Computed values

| Formula | Space group | Case | Method | Remark | Result | observed |
|---|---|---|---|---|---|---|
| Ti2Ir | #227 | - | mBEEF | - | density of states within about 0.4 eV of the Fermi energy 1.110 states/eV per atom | - |
| Cu3BiS4 | P-43m | - | MACE-MPA-0 (machine-learned potential) | - | longitudinal sound velocity v_l (polycrystalline) 3.735 km s⁻¹; transverse acoustic velocity v_T in polycrystalline form 1.498 km s⁻¹; Debye temperature from elastic constants 184.6 K | - |
| K2PbGe2Te4 | #12 | - | PBEsol | - | V/N 32.2 Å3/atom | - |
| Y3In3Se2S4 | #1 | - | PBEsol | - | calculated E_g (direct) 0.978 eV | - |
| C2H12B2N2 | #14 | at 2 GPa | HSE06+D3 | - | lattice parameter a 4.342 Å; lattice parameter b 6.485 Å; lattice constant c 9.428 Å; ρ_calc 1.212 g cm⁻³; mean nearest-neighbour distance 1.110 Å; minimum distance from H to its nearest neighbors 1.019 Å | C2H12B2N2 (P21/c): a = 4.576, b = 6.811 Å (single crystal, 100 K, single-crystal diffraction, on the paper's own axes) |
| La6Co2Mn | P-31m | - | SevenNet-0 (machine-learned potential) | without LO-TO splitting | top zone-centre optical mode 138 cm^-1 | - |
| VRhAu | I4mm | on the lattice of NbRhAu | r2SCAN | - | magnetic moment per atom 0.28 Bohr magnetons per atom | - |
| In6AlAs5Sb2 | R3m | - | PET-OMAD-S (machine-learned potential) | - | elastic stiffness c44 21.08 GPa; Poisson's ratio (Hill) 0.297; empirically estimated Vickers hardness 3.532 GPa; longitudinal sound velocity v_l (polycrystalline) 3.869 km s⁻¹; transverse acoustic velocity v_T in polycrystalline form 2.078 km s⁻¹; Debye temperature from elastic constants 224.3 K | - |